With r2SCAN+rVV10, we obtain for Zr3TiSe2Te6 (space group P2/m) a ΔE_f of -1.1 eV per atom.
With OFR2, we obtain for Al2Cr2C3 (space group C2/m) a ΔE_f of 0.1 eV per atom.
With r2SCAN+rVV10, we obtain for CrSiSe₃ (space group R-3, rhombohedral) a ΔE_f of -0.7 eV per atom.
With RPA@r2SCAN, we obtain for MgGe₂ (magnesium germanide) (space group I4/mmm, tetragonal) (remark: doubtful: it includes the strain energy of another functional's geometry) a ΔE_f of 0.2 eV per atom.
Calculations on SnHf₂S₂Se₄ (space group P3m1, trigonal) with rev-vdW-DF2 yield a ΔE_f of -1.1 eV per atom.
Calculations on the Ta-Co-Cu compound TaCoCu₄ (space group F-43m, cubic) with RPA@r2SCAN (remark: doubtful: it includes the strain energy of another functional's geometry) yield a ΔE_f of 0.1 eV per atom.
With HSE06, we obtain for Sr₂UCdO₆ (strontium uranium cadmium oxide) (space group Fm-3m, cubic) (remark: doubtful: it includes the strain energy of another functional's geometry) a ΔE_f of -2.7 eV per atom.
With r2SCAN+rVV10, we obtain for the Hf-Fe-Ni compound Hf₂FeNi₉ (space group P4/mmm, tetragonal) (remark: doubtful: it includes the strain energy of another functional's geometry) a ΔE_f of -0.3 eV per atom.
With vdW-DF-cx, we obtain for C₂HgN₂O₂ (space group Cmce, orthorhombic) a ΔE_f of 0.4 eV per atom. In the lab, C2HgN2O2 (Cmce) shows a formation enthalpy of 64 kcal/mol (298 K).
With r2SCAN+D3(BJ), we obtain for C₄N₅S₃ (space group P-1, triclinic) a ΔE_f of 0.3 eV per atom.
With WC, we obtain for BeMg₃SeTe₃ (space group Amm2, orthorhombic) (remark: doubtful: it includes the strain energy of another functional's geometry) a ΔE_f of -0.8 eV per atom.
Calculations on CdGePAs (space group P1, triclinic) with r2SCAN yield a ΔE_f of -0.2 eV per atom.
With PET-MAD-S 1.6 (machine-learned potential), we obtain for MgHfN₂ (magnesium hafnium nitride) (space group I4₁/amd, tetragonal) a ΔE_f of -1.7 eV per atom.
Calculations on Ba₃C (barium carbide) (space group Cmme, orthorhombic) with PBEsol yield a ΔE_f of 0.5 eV per atom.
Calculations on MgNa₂SnSe₄ (magnesium sodium tin selenide) (space group I-4, tetragonal) with r2SCAN yield a ΔE_f of -1.1 eV per atom.
Calculations on silicon disulfide (space group P6₃/mmc, hexagonal) with r2SCAN+D3(BJ) yield a ΔE_f of -0.2 eV per atom. In the lab, SiS2 (Ibam) shows a formation enthalpy of -250 kJ/mol, or -0.88 eV/atom (298 K, thermochemical tables).